[DFT (PBEsol)] Ag2Ni3Sn2 in C2/m, -3.6% biaxial strain in the (001) plane: mean atomic volume = 16.3 Å³/atom
[r2SCAN meta-GGA] TiNbMo₂ in C2/m: mean atomic volume = 16.3 Å³/atom
[PET-OMat-S (machine-learned potential)] Fe₃Co₅B₄ in Amm2: mean atomic volume = 8.8 Å³/atom
[r2SCAN meta-GGA] HfSnO4 in Cmmm, -0.5% biaxial strain in the (001) plane: mean atomic volume = 12.2 Å³/atom
[DFT (PBE)] SrMgS₂ in R3̄m, -1% strain applied along the [112̄0] axis: mean atomic volume = 22.4 Å³/atom
[PET-OMAD-S (machine-learned potential)] YZnPO in R3̄m, under biaxial strain of -0.8% in the (101̄0) plane: mean atomic volume = 15.8 Å³/atom
[r2SCAN+D3(BJ)] RuO4 in C2/c: mean atomic volume = 14.5 Å³/atom
[BLYP] Ruddlesden-Popper dibarium stannate in I4/mmm: mean atomic volume = 17.9 Å³/atom [experiment: volume = 16.17 Å³/atom (diffraction)]
[PET-OMat-S (machine-learned potential)] MnPtO₃ in R3c: mean atomic volume = 11.5 Å³/atom
[PBE+D3(BJ)] LuBiAl2O6 in Fm-3m, at 6 GPa: mean atomic volume = 9.9 Å³/atom
[r2SCAN meta-GGA] VPt₂Si₃ in Pmc2₁, under biaxial strain of +3% in the (001) plane: mean atomic volume = 14.9 Å³/atom
[DFT (PBEsol)] Hg₂MgZn₃Se₆ in P1, ordering with P1 symmetry, 43% of pairs unlike: mean atomic volume = 25.0 Å³/atom
[r2SCAN meta-GGA] Nb₂VN₃ in C2/m, under biaxial strain of +3% in the (001) plane: mean atomic volume = 10.4 Å³/atom
[PET-MAD-S 1.6 (machine-learned potential)] 2H-SiC in P63mc, -1.2% biaxial strain in the (10-10) plane: mean atomic volume = 10.2 Å³/atom [experiment: unstrained SiC (P63mc): volume = 10.34 Å³/atom (diffraction)]
[SevenNet-l3i5 (machine-learned potential)] ordered Hf₁.₅Zr₀.₅N in Amm2: mean atomic volume = 15.8 Å³/atom
[GFN1-xTB (tight binding)] elemental rhodium: mean atomic volume = 14.2 Å³/atom [experiment: volume = 13.75 Å³/atom (diffraction)]
[DFT-LDA] K2PdC2 in P-3m1: mean atomic volume = 22.3 Å³/atom
[r2SCAN meta-GGA] Co₄C₂AsCl in P6̄m2, under an applied pressure of 8 GPa: mean atomic volume = 10.4 Å³/atom
[DFT (PBE)] Co₂Ni₃Cu₂ in R3m, under biaxial strain of -2% in the (0001) plane: mean atomic volume = 10.9 Å³/atom
[r2SCAN meta-GGA] LiF in Fm-3m, at 2.5 GPa: mean atomic volume = 7.7 Å³/atom [experiment: LiF (Fm-3m) at ambient pressure: volume = 8.17 Å³/atom (diffraction)]
[PET-OMAD-S (machine-learned potential)] cadmium(II) telluride: mean atomic volume = 34.3 Å³/atom [experiment: volume = 34.01 Å³/atom (diffraction)]
[DFT (PBE)] CdPbAs₂ in P4̄m2: mean atomic volume = 31.2 Å³/atom
[DFT-LDA] K₂PtC₂ in P3̄m1: mean atomic volume = 22.1 Å³/atom
[DFT (PBE)] CoCu in P-6m2: mean atomic volume = 11.5 Å³/atom